At the DFT-r2SCAN level, tetragonal tungsten dioxide (I4/m, #87) shows a volume of 12.6 Å³ per atom. Experiment gives WO2 (P21/c) a volume of 11.09 Å³/atom (diffraction).
According to DFT-r2SCAN, NaNd3Al2O8 (Amm2) (remark: 4f moments left out) has a net moment of 0.00 μB per atom.
At the DFT-r2SCAN level, RaO2 (I4/mmm) shows a net moment of 0.00 μB per atom.
According to DFT-HSE06, rhombohedral ordered Sr0.5Ca1.5Ge0.5Si0.5 (R-3m, #166) has a net moment of 0.00 μB per atom.
At the DFT-r2SCAN level, the (100) surface of Li3NbSe4 (Pna21) shows a surface energy of 0.22 J/m².
At the r²SCAN+U level, tetragonal Mg2 O4 Th1 (P4/nmm, #129) shows a density of 6.71 g/cm³ and an energy above competing phases of 144 meV/atom.
At the DFT-HSE06 level, Rh2PdIn2S2 (C2/m) shows a theoretical band gap of 0.00 eV.
According to DFT-HSE06, orthorhombic Be4 N4 Zr1 (Cmcm, #63) has a theoretical least direct gap of 3.86 eV.
At the r²SCAN+U level, Ni9O14 (P-1) shows a volume of 9.2 Å³ per atom.
At the r²SCAN+rVV10 level, monoclinic C2 La10 N5 O3 (C2/m, #12) shows a volume of 18.5 Å³ per atom.
According to DFT-r2SCAN, orthorhombic Ba1 Mg2 O3 (Immm, #71) (remark: no self-trapped carrier was found) has an electron self-trapping energy of 0.00 eV.
At the DFT-r2SCAN level, rhombohedral F30 Ge1 Na6 Th7 (R-3, #148) shows a volume of 13.8 Å³ per atom.
At the r²SCAN+rVV10 level, a (011)-oriented orthorhombic La1 Se3 Y1 surface (Pnma, #62) shows a surface energy of 0.73 J/m².
At the DFT-PBEsol level, cubic Li1 N1 Ni2 Zr3 (Fd-3m, #227) shows a volume of 14.3 Å³ per atom.
According to DFT-r2SCAN, L10 PdAg has a volume of 16.0 Å³ per atom.
At the a calculation of effective masses (r²SCAN on HSE06's structure, without spin-orbit coupling) level, hexagonal boron nitride (P6_3mc, #186) shows a distance from the electrons' edge to the other spin's of 0.00 eV, an electrons' distance to the next band at their edge of 0.39 eV, a holes' least distance to the next band, among the states near their edge of 0.00 eV, a hole mass in the lightest direction of 0.86 mₑ, a hole mass in the heaviest direction of 1.24 mₑ and a distance from the holes' edge to the other spin's of 0.00 eV.
At the DFT-r2SCAN level, orthorhombic Rb2 S4 Se1 Th1 Zn2 (Cmcm, #63) shows a volume of 27.9 Å³ per atom.
At the DFT-r2SCAN level, the (01-13) surface of Y3Cd2Ga4Ge2 (P-3m1) shows a surface energy of 0.90 J/m².
At the RPBE level, a (0001)-oriented trigonal Ge5 Ni3 Si1 surface (P3m1, #156) shows an adsorption energy of CO by RPBE of -0.39 eV.
At the a search for surface states (r²SCAN+rVV10) level, tetragonal Be1 Te2 Zn1 (I-42d, #122) (remark: may differ on a face or cut of like energy) shows a theoretical part of the gap that surface states fill of 0.15 eV, a theoretical reach of filled surface states into the gap of 0.00 eV and a theoretical reach of empty surface states into the gap of 0.15 eV.
At the DFT-r2SCAN level, trigonal Sn1 Sr1 Te2 (P-3m1, #164) shows a bulk modulus of 39 GPa.
At the DFT-HSE06 level, tetragonal Cs1 N10 Sr5 (P4/nmm, #129) shows a theoretical band gap of 0.00 eV.
At the r²SCAN+U level, orthorhombic iron oxyfluoride (Pbam, #55) shows a largest atomic moment of 3.88 μB, a magnetisation of 0.00 T and a lead of parallel spins over the best other order of -218 meV per magnetic atom. As measured, FeOF (tetragonal, P42/mnm) has an ordered moment of 4.8 μB (for Fe, neutron diffraction).
At the HSE06, as a correction to r²SCAN+rVV10 level, a (100)-oriented tetragonal ordered Cd0.5Zn0.5Se surface (P-4m2, #115) shows an ionisation energy by HSE06 of 6.18 eV and an electron affinity by HSE06 at the most stable face of 4.26 eV.
According to r²SCAN+rVV10, tetragonal As2 Ba1 Sn1 (I4/mcm, #140) has a bulk modulus of 45 GPa.
At the r²SCAN+rVV10 level, trigonal Au3 Pb7 Pt7 Sc3 Sn3 Th3 Zr4 (P3m1, #156) shows a volume of 22.5 Å³ per atom.
According to DFT-r2SCAN, hexagonal K1 Nb1 S2 (P6_3/mmc, #194) has a density of 4.06 g/cm³, an energy above competing phases of -9 meV/atom and a cohesive energy of 4.70 eV/atom.
At the r²SCAN+rVV10 level, trigonal Ga2 N2 Na1 Zr4 (P3m1, #156) shows a net moment of 0.00 μB per atom.
According to DFT-r2SCAN, monoclinic Os2 P2 Yb1 (P2_1/m, #11) has a density of 11.23 g/cm³, an energy above competing phases of 92 meV/atom, a cohesive energy of 5.71 eV/atom and a states at Fermi level of 0.70 per eV per atom.
At the RPBE level, the (001) surface of VMo7PdAu3 (C2/m) (slab: large) shows an adsorption energy of H by RPBE of 0.25 eV, an adsorption energy of CO by RPBE of -0.59 eV and an adsorption energy of H less that of CO by RPBE of 0.84 eV.
According to DFT-HSE06, Sc2V4O9 (P-3c1) has a net moment of 0.00 μB per atom.
According to DFT-HSE06, trigonal lanthanum oxytelluride (P-3m1, #164) has an energy of formation of -3.08 eV per atom.